Calculated properties

compound; space group; system; functional; volume [Å³ per atom]; observed
Ba2BiSbO6; R-3; -1% biaxial strain in the (0001) plane; DFT-PBEsol; 15.4; unstrained Ba2BiSbO6 (R-3): volume = 15.66 Å³/atom (diffraction)